Calculated properties

[HSE06 hybrid DFT] CoFeAlO4 in Imma: Eg^HSE06 = 1.67 eV
[DFT (PBE)] Ti2FeNi in Fm-3m: mass density = 6.58 g cm⁻³, ΔE vs. competing phases = 52 meV atom⁻¹, atomisation energy per atom = 5.42 eV per atom, density of states at the Fermi level = 1.10 per eV per atom
[r2SCAN meta-GGA] KScSe2 in R-3m: V/N = 26.1 Å³ per atom
[r2SCAN meta-GGA] Ta4V2N3 in C2/m: maximum local magnetic moment = 0.65 μB, Js = 0.00 T, absolute spin polarisation at the Fermi level = 0.0 %, energy gain of the FM state over the most stable alternative spin configuration = -16 meV per magnetic atom
[r2SCAN+rVV10] UOF2 in P63/mmc: mass density = 9.93 g cm⁻³, atomisation energy per atom = 6.55 eV per atom
[DFT (PBE)] Na2MnCl4 in Fd-3m: V/N = 25.2 Å³ per atom [measured: Na2MnCl4 (Pbam): volume 22.66 Å³/atom (diffraction)]
[DFT (PBE)] orthorhombic Ti2ScB2O in Cmmm: heat of formation = -1.55 eV per atom
[r2SCAN meta-GGA] tetragonal Sr2FeRuO6 (strontium iron ruthenium oxide) in I4/m: mass density = 5.91 g cm⁻³, ΔE vs. competing phases = -43 meV atom⁻¹
[HSE06 hybrid DFT] tetragonal Lu2ZrWO8 (lutetium zirconium tungsten oxide) in I-42m: computed energy band gap = 4.38 eV
[r2SCAN meta-GGA] orthorhombic HfNb3B4 (hafnium niobium boride) in Pmm2: magnetic moment per atom = 0.00 μB/atom
[r2SCAN+U+rVV10] molysite (FeCl3) in R-3: maximum local magnetic moment = 4.06 μB, Js = 0.00 T, energy gain of the FM state over the most stable alternative spin configuration = -4 meV per magnetic atom [measured: ordered moment 4.3 μB (for Fe, 4.2 K, neutron diffraction)]
[r2SCAN meta-GGA] monoclinic NiOsSe4 (nickel osmium selenide) in P21/c: mass density = 8.65 g cm⁻³, ΔE vs. competing phases = 8 meV atom⁻¹, atomisation energy per atom = 4.10 eV per atom, density of states at the Fermi level = 0.05 per eV per atom
[r2SCAN meta-GGA] orthorhombic Li2NiFe2O5 (lithium nickel iron oxide) in Cmcm, element: Fe: range of ⁵⁷Fe Mössbauer isomer shifts across sites = 0.02 mm/s, ⁵⁷Fe quadrupole splitting = 1.09 mm/s
[r2SCAN meta-GGA] monoclinic KV2H5 (potassium vanadium hydride) in C2/m: V/N = 12.5 Å³ per atom
[DFT (PBE)] tetragonal Ba3In2O6 (barium indium oxide) in I4/mmm: magnetic moment per atom = 0.00 μB/atom
[DFT (PBE)] tetragonal CeIr2AlSi (cerium iridium aluminum silicide) in P4/nmm: mass density = 10.85 g cm⁻³, ΔE vs. competing phases = -25 meV atom⁻¹, atomisation energy per atom = 6.40 eV per atom, density of states at the Fermi level = 1.20 per eV per atom
[DFT (PBEsol)] SrCaCuH6 in P63mc: magnetic moment per atom = 0.00 μB/atom
[HSE06 hybrid DFT] monoclinic LiSc5S8 (lithium scandium sulfide) in C2/m: computed direct gap Eg^dir = 1.46 eV
[r2SCAN+rVV10] ZrCl in P-3m1: mass density = 4.75 g cm⁻³, ΔE vs. competing phases = 74 meV atom⁻¹, atomisation energy per atom = 5.16 eV per atom, density of states at the Fermi level = 0.40 per eV per atom
[r2SCAN meta-GGA] tetragonal intermetallic SrPd2Sn2 in I4/mmm: heat of formation = -0.72 eV per atom
[DFT (PBE)] monoclinic FeNiP2S2 in P21: magnetic moment per atom = 0.00 μB/atom
[r2SCAN meta-GGA] MoMn2Al2Si4 in C222: mass density = 5.49 g cm⁻³, atomisation energy per atom = 4.47 eV per atom
[r2SCAN+rVV10] monoclinic CsInBiSb (cesium indium bismuth antimonide) in C2/m: heat of formation = -0.43 eV per atom
[r2SCAN meta-GGA] cubic intermetallic KFe4Bi12 in Im-3: heat of formation = 0.17 eV per atom
[r2SCAN meta-GGA] Sb2Te2Se in R3m, temperature: 300, doping: 20: transport effective mass of electrons for n = 10²⁰ cm⁻³ at 300 K = 0.64 m_e, complexity factor (n-type, 10²⁰ carriers/cm³, 300 K) = 0.3, maximum n-type power factor along the best axis at 300 K (τ = 10 fs) = 7.5 μW/(cm K²), p-type conductivity mass at 300 K and a doping level of 10²⁰ cm⁻³ = 0.41 m_e, Nv*K* for holes (p = 10²⁰ cm⁻³, T = 300 K) = 3.4, (S²σ)_max for hole doping along the highest-PF axis (CRTA, τ = 10 fs, T = 300 K) = 11.2 μW/(cm K²)
[r2SCAN+rVV10] orthorhombic intermetallic Cs2LiBi in Cmcm: V/N = 44.6 Å³ per atom
[r2SCAN+rVV10] tetragonal CeHg2F8 (cerium mercury fluoride) in I-42m: mass density = 6.90 g cm⁻³, ΔE vs. competing phases = 29 meV atom⁻¹, atomisation energy per atom = 3.87 eV per atom
[r2SCAN meta-GGA] LiMoP2O7 in C2: computed energy band gap = 2.72 eV
[DFT (PBE)] orthorhombic intermetallic V11Ga2Al3 in Cmm2: maximum local magnetic moment = 0.35 μB, Js = 0.07 T, absolute spin polarisation at the Fermi level = 5 %, energy gain of the FM state over the most stable alternative spin configuration = 6 meV per magnetic atom
[r2SCAN+U] CsVF3 in R-3m: computed energy band gap = 3.44 eV
[r2SCAN meta-GGA] rhombohedral K2Na3Mn2I9 (potassium sodium manganese iodide) in R3: heat of formation = -1.24 eV per atom
[r2SCAN+rVV10] monoclinic NaTi2VO6 (sodium titanium vanadium oxide) in P21/m: V/N = 12.4 Å³ per atom